## chalcopyrite ZnGeP2
r2SCAN meta-GGA results
calculated Eg^dir: 1.63 eV
experimental value: smallest direct gap 2.39 eV (300 K, reflectance spectra)

## Y3BiO7 (P-1, No. 2)
r2SCAN meta-GGA results
calculated Eg^dir: 2.19 eV
calculated SOC-corrected band gap: 2.13 eV

## Ba2ZnGe2O7 (P-42_1m, No. 113)
r2SCAN meta-GGA results
calculated Eg^dir: 3.97 eV

## GeTeSe (P1, No. 1)
r²SCAN+rVV10 results
calculated Eg^dir: 0.61 eV
calculated SOC-corrected band gap: 0.42 eV

## CoNbO4 (C2/m, No. 12)
r2SCAN meta-GGA results
calculated Eg^dir: 1.16 eV

## MnCl2·H2O (Pnma)
r²SCAN+U+rVV10 results
calculated Eg^dir: 4.15 eV

## minrecordite CaZn(CO3)2
r2SCAN meta-GGA results
calculated Eg^dir: 5.71 eV

## VSbO2F6 (P-1)
r²SCAN+rVV10 results
calculated Eg^dir: 3.56 eV
calculated SOC-corrected band gap: 3.54 eV

## YAl3C3 (P63/mmc)
r2SCAN meta-GGA results
calculated Eg^dir: 1.23 eV

## BaYAgTe3 (Cmcm, No. 63)
r²SCAN+rVV10 results
calculated Eg^dir: 1.33 eV
calculated SOC-corrected band gap: 0.79 eV

## α-Al2O3 (R-3c, No. 167)
r2SCAN meta-GGA results
calculated Eg^dir: 7.14 eV
experimental value: band gap 9.0 eV (sapphire)

## Ba3Sc4O9 (R-3m, No. 166)
r2SCAN meta-GGA results
calculated Eg^dir: 4.22 eV

## BaAl4Se7 (Pc, No. 7)
r²SCAN+rVV10 results
calculated Eg^dir: 2.89 eV

## GaAlTeS (P3m1, No. 156)
r²SCAN+rVV10 results
calculated Eg^dir: 1.32 eV
calculated SOC-corrected band gap: 0.97 eV

## AcScF6 (R-3, No. 148)
r2SCAN meta-GGA results
calculated Eg^dir: 7.85 eV
calculated SOC-corrected band gap: 7.69 eV

## C6H5O7PSSn2 (P-1)
r²SCAN+rVV10 results
calculated Eg^dir: 3.55 eV
calculated SOC-corrected band gap: 3.46 eV

## AuSO4 (P-1, No. 2)
r²SCAN+rVV10 results
calculated Eg^dir: 0.51 eV
calculated SOC-corrected band gap: 0.41 eV

## cubic SrTiO3 (Pm-3m, No. 221)
r2SCAN meta-GGA results
calculated Eg^dir: 2.63 eV
experimental value: smallest direct gap 3.74 eV (photoelectrolysis quantum efficiency)

## Te4O9 (R-3)
r²SCAN+rVV10 results
calculated Eg^dir: 2.98 eV
calculated SOC-corrected band gap: 2.80 eV

## MnOs2F12 (P-1, No. 2)
r²SCAN+U+rVV10 results
calculated Eg^dir: 2.06 eV
calculated SOC-corrected band gap: 1.72 eV

## delafossite AgFeO2 (R-3m, No. 166)
r²SCAN+U results
calculated Eg^dir: 1.84 eV
experimental value: optical gap 1.82 eV (3-layer polytype, powder, diffuse reflectance)

## LaHAt2 (P6_3/mmc, No. 194)
r²SCAN+rVV10 results
calculated Eg^dir: 3.03 eV
calculated SOC-corrected band gap: 2.37 eV
calculated minimum direct band gap with spin-orbit coupling: 2.37 eV

## P2Se3 (P2_1/c, No. 14)
r²SCAN+rVV10 results
calculated Eg^dir: 2.04 eV

## Ca4Bi2O (I4/mmm, No. 139)
r²SCAN+rVV10 results
calculated Eg^dir: 1.44 eV
calculated SOC-corrected band gap: 0.63 eV